DFT results

zinc-blende gallium antimonide (space group F$\bar{4}$3m)
functional: B3PW91
computed minimum direct band gap: 1.044 eV
experiment: band gap 0.72 eV (zinc blende, 300 K, optical absorption)

half-Heusler TiNiSb
functional: PBEsol
a: 5.874 Å
mass per unit volume: 7.483 g cm⁻³
mean nearest-neighbour distance: 2.543 Å
experiment: a = 5.872 Å (diffraction)

Tl2NaRhF6 (space group No. 225)
functional: PBEsol
computed minimum direct band gap: 1.675 eV

fcc platinum, (001) plane strained biaxially by +1.2%
functional: LDA
average volume per atom: 15 Å^3/atom
experiment: unstrained Pt (Fm-3m): volume 15.08 Å³/atom (diffraction)

wurtzite aluminum nitride (space group P6$_3$mc), (0001) plane strained biaxially by +1%
functional: PBEsol
effective mass of electrons: 0.29 m₀

wurtzite ZnO (space group P63mc)
functional: HSE06+D3(BJ)
computed energy gap: 2.5 eV
experiment: band gap 3.2 eV (bulk)

α-quartz silica (space group P3$_1$21), uniaxially strained by +3.6% along [0001]
functional: PBEsol
min. optical phonon freq. at Γ (imag. as negative): 115.6 1/cm
average lattice thermal conductivity at 300 K: 3.914 W/m·K
phonon thermal conductivity perpendicular to the c-axis at 300 K: 3.199 W/m·K
κ$_L$,c(300 K): 5.343 W/m·K
isotopically pure lattice thermal conductivity κ$_{pure}$ at 300 K, averaged over x, y and z: 3.922 W/m·K
experiment: unstrained SiO2 (quartz, P3121): thermal conductivity 8.8 W/(m K) (283 K), thermal conductivity 6.69 W/(m K) (single crystal, in the basal plane, 273 to 290 K), thermal conductivity 11.1 W/(m K) (single crystal, along c, 311 K, high vacuum apparatus)

anatase titanium dioxide (space group I4$_1$/amd), pressurized to 2.5 GPa
functional: PET-OMAD-S (machine-learned potential)
remark: without LO-TO splitting
maximum zone-center phonon frequency (no LO-TO splitting): 622 1/cm
experiment: TiO2 (anatase, I41/amd) at ambient pressure: highest zone-centre phonon 639 cm⁻¹ (powder, Raman)

antiperovskite Ti$_3$InC (space group Pm$\bar{3}$m), cell parameters taken from Ti$_3$AlC
functional: r2SCAN
electrical resistivity at 300 K: 40 μΩ cm

KCdP (space group P4/nmm)
functional: PBEsol
remark: doubtful
average electronic part of the relative permittivity: 9.350
directionally averaged long-wavelength refractive index: 3.058

WHfN$_2$ (space group P$\bar{6}$m2)
functional: r2SCAN
density of states within about 0.2 eV of the Fermi energy: 0.113 states/eV per atom
isotropic shear modulus μ (Hill approximation): 208.6 GPa
E$_{VRH}$: 512.3 GPa
elastic stiffness coefficient c$_{11}$: 602.9 GPa
elastic stiffness coefficient c$_{12}$: 183.3 GPa
elastic stiffness coefficient c$_{13}$: 155.7 GPa

gold (space group Im$\bar{3}$m)
functional: r2SCAN
density of states within about 0.4 eV of the Fermi energy: 0.273 states/eV per atom